1. In2SnBi2 in C2/m: HSE06 average volume per atom 29.2 Å³ per atom
2. In2AlPAs2 in P3m1, #156: r²SCAN average volume per atom 25.6 Å³ per atom
3. AgCuPS4 in I-4: HSE06 average volume per atom 22.1 Å³ per atom
4. Ca3GeO in Imma, #74: PBEsol average volume per atom 20.4 Å³ per atom [observed: Ca3GeO (Pm-3m): volume = 21.14 Å³/atom (diffraction)]
5. ZnIr2Ga in Fm-3m, #225: rev-vdW-DF2 average volume per atom 13.9 Å³ per atom
6. NbNi6Ge in P-6m2: SevenNet-l3i5 (machine-learned potential) average volume per atom 11.9 Å³ per atom
7. ordered OsSi0.75Ge0.25 in R3, #146: PBEsol average volume per atom 13.6 Å³ per atom
8. ordered Hf0.5Ti0.5S2 in P-3m1, #164, +1.2% (0001) biaxial strain: r2SCAN+D3(BJ) average volume per atom 21.0 Å³ per atom
9. AuCN in P6mm: rVV10 average volume per atom 17.1 Å³ per atom
10. 2H-tungsten disulfide in P63/mmc, #194: vdW-DF-cx average volume per atom 17.6 Å³ per atom [observed: volume = 17.68 Å³/atom (diffraction)]
11. ZrPdGa in P-6m2: HSE06 average volume per atom 17.2 Å³ per atom
12. K3HCl2 in P-3m1, +0.75% uniaxial strain along [11-20]: r²SCAN average volume per atom 28.7 Å³ per atom
13. Ba4BiAsO8 in Cmmm: SevenNet-0+D3(BJ) (machine-learned potential) average volume per atom 17.0 Å³ per atom
14. Bi5SbWO12 in P1, #1, +3% (010) biaxial strain: r²SCAN average volume per atom 16.2 Å³ per atom
15. Sc3As2 in R-3m, #166: vdW-DF3-opt2 average volume per atom 22.4 Å³ per atom [observed: Sc3As2 (Pnma): volume = 20.49 Å³/atom (diffraction)]
16. strontium disilicide in R-3m, #166: PET-OMat-S (machine-learned potential) average volume per atom 24.3 Å³ per atom [observed: SrSi2 (P4132): volume = 23.26 Å³/atom (diffraction)]
17. HfCuGe in P-6m2, #187: SevenNet-l3i5 (machine-learned potential) average volume per atom 16.3 Å³ per atom
18. NaRhS2 in P-3m1, +2% uniaxial strain along [11-20]: r2SCAN+D3(BJ)-ATM average volume per atom 17.7 Å³ per atom
19. NbCo2Cu in P4/mmm, #123: r²SCAN average volume per atom 12.1 Å³ per atom
20. V3IrGeSi3 in R3, #146: HSE06 average volume per atom 13.2 Å³ per atom
21. Na2PdF6 in P-3m1, #164, under 5 GPa: LDA average volume per atom 10.4 Å³ per atom
22. RbTaF3 in Pm-3m, #221, -0.75% (001) biaxial strain: r²SCAN average volume per atom 15.9 Å³ per atom
23. LaZn3Ga in I4mm, #107: HISS+SOC average volume per atom 19.7 Å³ per atom
24. cadmium oxide in F-43m, #216, under 9 GPa: r²SCAN average volume per atom 15.4 Å³ per atom [observed: CdO (Fm-3m) at ambient pressure: volume = 12.94 Å³/atom (diffraction)]
25. SrGaPO in P3m1, #156: mBEEF average volume per atom 19.9 Å³ per atom
26. SrCaAuSb in F-43m, #216, +1.5% uniaxial strain parallel to [100]: HSE06 average volume per atom 28.9 Å³ per atom
27. Ti2PtSi2 in P4/mbm, #127: BLYP average volume per atom 15.6 Å³ per atom
28. MgYAu2Ga2 in P-3m1, #164: PBEsol average volume per atom 18.8 Å³ per atom
29. Sn3SiGe4 in Pmm2, at 3 GPa: r²SCAN average volume per atom 25.6 Å³ per atom
30. BaMgNF in P4/nmm: PBEsol average volume per atom 16.6 Å³ per atom
31. Mg3ZnSTe3 in R3m: r²SCAN average volume per atom 29.5 Å³ per atom
32. ordered In0.75Ga0.25Se0.5S0.5 in R3m, #160, +1.5% uniaxial strain parallel to [11-20]: r2SCAN+D3(BJ) average volume per atom 26.8 Å³ per atom